DFT results

Task: estimate the revPBE result for CrNbO4 (Cmmm) (+0.75% uniaxial strain along [010]).
Answer: magnetic moment 0.5 μB per atom

Q: What does PBEsol give for InTe (P63/mmc, No. 194)?
A: The computed minimum direct band gap is 0.234 eV.
Experimentally, InTe (P63/mmc) has a band gap of 1.8 eV (film, 2 layers, scanning tunnelling spectroscopy).

Q: What does Stillinger-Weber (force field) give for Cd4Hg4Te7Se (P3m1, No. 156) ((10-10) in-plane biaxial strain of +0.8%)?
A: The strain energy is 0.948 meV per atom and the avg. in-plane stress (+ = tension) is 0.568 GPa.

Q: What does SevenNet-0 (machine-learned potential) give for ordered Hf0.5Zr0.5O2 (Pmmn, No. 59)?
A: The volume per atom is 12 Å^3/atom.

Q: What does PBEsol give for K5AgS3 (P-62m, No. 189) ((0001) in-plane biaxial strain of +3%) (remark: doubtful)?
A: The ε(0) is 11.

Task: estimate the PET-MAD-S 1.6+D3(BJ) (machine-learned potential) result for CdCl2 (P-4m2, No. 115).
Answer: ΔH_f -1.3 eV/atom
Measurements on CdCl2 (R-3m) find a formation enthalpy of -92.149 kcal/mol (298 K).

Q: What does PBE+U give for ScCu2InO4 (C2/m, No. 12) ((100) in-plane biaxial strain of +2.4%)?
A: The computed minimum direct band gap is 1.241 eV.

Task: estimate the r2SCAN result for LiMo2O4 (Fd-3m).
Answer: D(E) averaged from about 0.4 eV below to about 0.4 eV above E_F 0.455 states/eV per atom

Task: estimate the PET-OMAD-S (machine-learned potential) result for Ba2LaTaO6 (C2/m, No. 12) ((001) in-plane biaxial strain of -2%).
Answer: strain energy 5.170 meV per atom and avg. in-plane stress (+ = tension) -2.717 GPa

Task: estimate the PET-OMAD-S+D3(BJ) (machine-learned potential) result for wurtzite InP (P63mc) (remark: without LO-TO splitting).
Answer: highest optical phonon frequency at Γ 337 cm⁻¹
When InP (zinc blende, F-43m) is measured, the highest zone-centre phonon is 302 cm⁻¹ (confocal micro-Raman).

Task: estimate the PBE0 result for CuAgAl2Se4 (I-4, No. 82) (under biaxial strain of +2% in the (001) plane, other dimensions fixed).
Answer: computed minimum direct band gap 2.694 eV

Task: estimate the rev-vdW-DF2 result for Sn2NF (Pmn21) (-1% uniaxial strain along [100]).
Answer: a-axis lattice constant 3.444 Å, b-axis lattice constant 9.290 Å, c-axis lattice parameter 4.690 Å, calculated density 5.984 g cm⁻³, mean distance to the closest neighbouring atom 2.247 Å and minimum first-shell distance around F 2.310 Å

Task: estimate the PBE result for ScAlO3 (P4/mbm, No. 127).
Answer: ΔH_f -3.0 eV/atom

Q: What does PBEsol give for BaAl2ZrO6 (P4/mmm, No. 123)?
A: The computed electronic band gap is 1.7 eV.

Task: estimate the r2SCAN result for α-Ti3C2Si (uniaxial [1-100] strain of +1%).
Answer: a-axis lattice constant 3.093 Å, c-axis lattice parameter 17.65 Å, calculated density 4.472 g cm⁻³, mean distance to the closest neighbouring atom 2.208 Å, minimum first-shell distance around C 2.091 Å and longest C bond length in the first coordination shell 2.202 Å
In experiments on unstrained Ti3C2Si (312 MAX phase, P63/mmc), a = 3.067, c = 17.671 Å. In experiments on unstrained Ti3C2Si (P63/mmc), the density is 4.5 g/cm³ (polycrystal, 298 K).

Q: What does r2SCAN give for L12 Fe3Pt (Pm-3m, No. 221) (under an applied pressure of 3 GPa)?
A: The magnetic moment is 2.3 μB per atom.
Experimentally, Fe3Pt (Cu3Au type, Pm-3m) at ambient pressure has a saturation moment per atom of 2.24 μB (0 K, ordered state).

Task: estimate the PBEsol result for Cs2LiVS4 (Fddd, No. 70).
Answer: volume per atom 30 Å^3/atom
As measured, Cs2LiVS4 (Fddd) has a volume of 29.98 Å³/atom (diffraction).

Q: What does PBE+D3(BJ) give for WS3 (Pm-3m, No. 221)?
A: The volume per atom is 25 Å^3/atom.

Q: What does MACE-MPA-0 (machine-learned potential) give for SbGaAl2N4 (Pm, No. 6)?
A: The arithmetic mean of the Voigt and Reuss shear moduli is 29.19 GPa and the Young's modulus (Voigt–Reuss–Hill average) is 81.37 GPa.

Task: estimate the LAK result for HfWTi2O8 (Cm, No. 8) (uniaxial [010] strain of +4.5%).
Answer: D(E) averaged from about 0.4 eV below to about 0.4 eV above E_F 0.280 states/eV per atom

Q: What does WC give for ordered Rb0.5Li0.5H (P4/mmm, No. 123) (remark: doubtful: it includes the strain energy of another functional's geometry)?
A: The ΔH_f is 0.0 eV/atom.

Task: estimate the HSE06 result for MgY2Te4 (P-6m2).
Answer: computed minimum direct band gap 1.758 eV

Q: What does r2SCAN give for BaCaTi2O6 (P4/mmm)?
A: The calculated density is 5.056 g cm⁻³, the mean distance to the closest neighbouring atom is 2.107 Å, the a-axis lattice constant is 3.931 Å, the c-axis lattice parameter is 7.847 Å and the avg. NN distance at the Ca site (12 neighbors) is 2.728 Å.

Task: estimate the PBE result for cubic perovskite CaTiO3 (under an applied pressure of 8 GPa).
Answer: computed electronic band gap 2.0 eV
Experiment gives CaTiO3 (orthorhombic perovskite, Pnma) at ambient pressure a band gap of 3.5 eV.

Task: estimate the HSE06@PBE result for zinc blende GaSb (F-43m, No. 216) (-2.4% [001] uniaxial strain, lateral dimensions fixed) (remark: doubtful: the step to a band edge, which was taken from another method's bands, may not hold here).
Answer: computed minimum direct band gap 1.069 eV
As measured, unstrained GaSb (zinc-blende, F-43m) has a band gap of 0.68 eV (direct).

Task: estimate the LDA result for MgI2O6 (P21, No. 4) (+2.25% shear deformation between [010] and [001]) (remark: doubtful).
Answer: hole conductivity effective mass (directional harmonic mean) 2.160 m0

Q: What does PBEsol give for LiMgP (P4/nmm) (remark: doubtful: it includes the strain energy of another functional's geometry)?
A: The ΔH_f is -0.6 eV/atom.

Q: What does PBEsol give for Pd3Nb2Se8 (Pbam) (-1% biaxial strain in the (001) plane)?
A: The strain energy is 0.770 meV per atom and the avg. in-plane stress (+ = tension) is -0.481 GPa.

Q: What does PBE give for Sc2InAlN4 (R-3m, No. 166) ((0001) in-plane biaxial strain of -1.2%) (remark: doubtful)?
A: The hole conductivity effective mass (directional harmonic mean) is 0.620 m0.

Task: estimate the PBEsol result for a sheet of MgPbO2 (-1.5% biaxial strain in its plane).
Answer: strain energy 5.716 meV per atom and average in-plane stress σ_2D (+ tensile, − compressive) -1.479 N/m

Task: estimate the PET-OMat-S (machine-learned potential) result for Nb2TiTaO8 (Cm).
Answer: volume per atom 14 Å^3/atom

Task: estimate the PBEsol result for BaScBO3F2 (P-62c, No. 190) (remark: without LO-TO splitting).
Answer: highest optical phonon frequency at Γ 1245 cm⁻¹